crystal  space group  system  theory  calculated band gap [eV]  experiment
CuAl2-type AgIn₂  -  +1% biaxial strain in the (001) plane, other dimensions held  DFT (PBEsol)  0.00  unstrained AgIn2 (C16, I4/mcm): band gap 0 eV (a metal, no gap)
AlBAs2  P-4m2  -  GW (G0W0@PBE)  1.20  -
wurtzite ZnS  -  +2.4% uniaxial strain along [0001]  GW (G0W0@PBE)  3.28  unstrained ZnS (2H, P63mc): band gap 3.91 eV (2 K, gap at Gamma)
rock-salt MgSe  Fm-3m  -  PBE0@PBE  3.39  MgSe (zinc blende, F-43m): band gap 4.05 eV (300 K)
Ti₂MoCN₂  I4mm, no. 107  -  DFT (PBE)  0.00  -
TiMo₂CN₂  P6̄m2, no. 187  -  HSE06 hybrid DFT  0.00  -
zinc-blende GaAs  F-43m  +1.2% uniaxial strain along [110]  rSCAN  0.82  unstrained GaAs (sphalerite, F-43m): band gap 1.42 eV (298 K)
α-GeTe  R3m  -3% uniaxial strain along [1-100], other dimensions held  r2SCAN meta-GGA  0.20  unstrained GeTe (R3m): optical gap 0.8 eV (crystalline, approximate absorption edge, probably Burstein-shifted above the true gap)
SiGeO4  Cmmm  -  DFT (PBE)  3.10  -
cubic AlSb  -  +3% biaxial strain in the (001) plane  GW (G0W0@LDA)  1.14  unstrained AlSb (zincblende, F-43m): band gap 1.63 eV
zinc-blende BP  -  -1% uniaxial strain along [111]  GW (G0W0@PBE)  1.83  unstrained BP (zinc blende, F-43m): band gap 2.0 eV
BAlP₂  P3m1, no. 156  -  HSE06@PBE  1.12  -
α-NaCoO₂  -  +1% biaxial strain in the (0001) plane, other dimensions held  mBJ  3.93  -
LiBaAs  P6̄m2, no. 187  -  HSE06 hybrid DFT  1.22  -
rhombohedral Al₄C₃  -  at 2 GPa  DFT-LDA  1.40  Al4C3 (R-3m) at ambient pressure: band gap 2.0 eV (approximate value)
tetragonal MgF₂  -  +2% uniaxial strain along [001]  LAK  7.89  unstrained MgF2 (P42/mnm): band gap 12.4 eV (reflectance)